crystal & space group & case & theory & remark & result & measured \\
\hline
AgCd & Pm-3m, cubic & neutral Ag antisite on the Cd site, 32-atom cell, Ag-rich & PBE & doubtful: it includes the strain energy of another functional's geometry & defect formation enthalpy ΔHf -0.13 eV & - \\
n = 2 Ruddlesden–Popper Sr3Ti2O7 & - & neutral missing O atom (site 3 of 3), 48-atom cell & PBE & doubtful: the moment doesn't fit the electron count, so bands are partly filled on this k-mesh & total magnetization of the cell 0.894 μB; largest single-site spin moment (m_max) 0.084 μB & - \\
orthorhombic nickel germanide (010) & - & 3.4 Å film & PET-OMat-S (machine-learned potential) & - & specific surface energy 1.09 J/m^2 & - \\
LiCl & Immm & neutral Xe interstitial, under -2% of biaxial strain in the (110) plane, 32-atom cell & PBEsol & - & largest atomic shift in the host crystal 2.248 Å & - \\
Mo4Se7S & R3m & - & HSE06@PBE & - & calculated minimum direct band gap 1.768 eV & - \\
β-lithium aluminide & Fd-3m, cubic & Ag substituting for Li, 1 in 16 & PBE & - & lattice parameter a 6.362 Å; ⟨dNN⟩ (dopant site, 8-fold coordination) 2.747 Å; relative change in mean atomic volume 0.393 % & - \\
Ge3C (11-20) & R3m, rhombohedral & 7.3 Å film & PBE & - & average distance from each atom to its closest neighbor 2.098 Å; z_max − z_min of the slab's atomic positions 6.891 Å; minimum interatomic distance 1.925 Å & - \\
GeS2 & Fdd2 & - & PBE & - & ρ 2.576 g/cm³; average distance from each atom to its closest neighbor 2.247 Å; lattice parameter a 11.12 Å; length of lattice vector b 22.98 Å; unit-cell edge length c 8.281 Å; average bond length from S to its 2 closest atoms 2.250 Å & density = 3.01 g/cm³ (orthorhombic, 298 K), a = 11.66, b = 22.34, c = 6.86 Å (diffraction, on the paper's own axes) \\
CoAgCu2 (110) & P4/mmm, tetragonal & 3.8 Å film & PET-OMat-S (machine-learned potential) & - & specific surface energy 1.37 J/m^2 & - \\
In3P2As & Imm2, orthorhombic & - & MS2 & doubtful: it includes the strain energy of another functional's geometry & formation energy -0.21 eV/atom & - \\
Al4P2S3 (11-20) & P-6m2, hexagonal & 15.1 Å film & PBE & - & average distance from each atom to its closest neighbor 2.305 Å; z_max − z_min of the slab's atomic positions 15.74 Å; minimum interatomic distance 2.194 Å & - \\
La2AlGaO6 & R-3, rhombohedral & - & MACE-MPA-0+D3(BJ) (machine-learned potential) & doubtful: the cell is unstable against strain in DFT & shear modulus (VRH average) 93.43 GPa; Young's modulus E in the Hill approximation 240.4 GPa; Poisson's ratio (Hill) 0.287; longitudinal sound velocity vl (polycrystalline) 6.756 km s⁻¹; aggregate shear-wave velocity VS 3.694 km s⁻¹; Debye temperature ΘD from the average sound velocity 544.7 K & - \\
Si6CGe5 & P3m1, trigonal & Sb substituting for Ge (site 1 of 5), 1 in 15 & PBE & - & substitution energy 0.98 eV & - \\
In2GaP2As (100) & Imm2, orthorhombic & 6.2 Å film & PBE & - & specific surface energy 0.60 J/m^2 & - \\
Cu2Al3 & Immm & (001) surface, 6.9 Å film & PBEsol & - & calculated VBM–CBM gap 0.00 eV & - \\
cubic cesium strontium chloride & - & - & r²SCAN & - & average volume per atom 36.4 A^3/atom & - \\